DFT results

Task: estimate the GFN1-xTB (tight binding) result for orthorhombic Si2GeC [#24].
Answer: bulk modulus 118 GPa

Task: estimate the RPBE result for the (100) surface of Ti4CS [I-4m2] (4.5 Å film).
Answer: density of states within about 0.2 eV of the Fermi level 0.769 states/eV per atom

Task: estimate the LAK result for cubic Laves phase YRh2.
Answer: density of states within about 0.4 eV of the Fermi level 0.627 states/eV per atom

Q: What does GLLB-SC give for a 2D form of CdI2-type stannic selenide (1L nanosheet)?
A: The calculated smallest direct gap is 1.854 eV.
Experimentally, bulk SnSe2 (P-3m1) has a smallest direct gap of 1.62 eV (optical measurement).

Task: estimate the PBE result for a neutral vacant Si site in monoclinic MgB2Si2 [#14] (30-atom supercell, referenced to the pure elements) (remark: doubtful: it includes the strain energy of another functional's geometry).
Answer: formation energy 3.63 eV

Q: What does PBEsol give for Al at the Si position (site 1 of 2) in trigonal Ge2Si [#156] (+4.5% equibiaxial strain in (0001) ∥ cubic {111}, replacing 1 in every 8)?
A: The substitution energy is 0.32 eV.

Task: estimate the r²SCAN result for B23SiAs4 [Cm].
Answer: lattice constant a 10.77 Å, lattice constant b 6.154 Å and lattice constant c 8.793 Å

Task: estimate the r²SCAN result for GaBAl6N8 [Cm] (remark: doubtful: it includes the strain energy of another functional's geometry).
Answer: energy of mixing from GaAl3N4 and BAl3N4 in the Cm structure 12.17 meV/atom

Task: estimate the PBE+D3(BJ) result for orthorhombic GaTeCl [#58] (remark: doubtful).
Answer: electron effective mass 0.27 m_e

Q: What does WC give for a tetragonal zinc monoxide(100) slab [#136] (8.3 Å slab) (remark: doubtful: it includes the strain energy of another functional's geometry)?
A: The surface energy is 0.88 J/m2.

Task: estimate the PBEsol result for the (010) surface of ZrTiSi2 [P21/m] (7.4 Å film).
Answer: work function 3.77 eV

Q: What does r²SCAN give for triclinic MgSi [#2]?
A: The volume is 18.8 Å³/atom.

Q: What does PBE+D3(BJ) give for Al at the Si position (site 1 of 2) in tetragonal GeSi5N8 [#82] (1 of 10 replaced) (remark: doubtful: it includes the strain energy of another functional's geometry)?
A: The substitution energy is 1.03 eV.

Q: What does rev-vdW-DF2 give for a sheet of C [R-3m] (2 layers) (remark: doubtful)?
A: The work function is 4.42 eV.
Experimentally, C (graphene, P63/mmc) has a work function of 4.31 eV (monolayer, film, 300 K, scanning Kelvin probe microscopy with gold-calibrated tip).

Q: What does PBEsol give for orthorhombic CdZnSeS [#24]?
A: The volume is 23.5 Å³/atom.

Task: estimate the vdW-DF2 result for a CsCl-type NiMn(110) slab (6.1 Å slab).
Answer: magnetic moment 2.17 μB/atom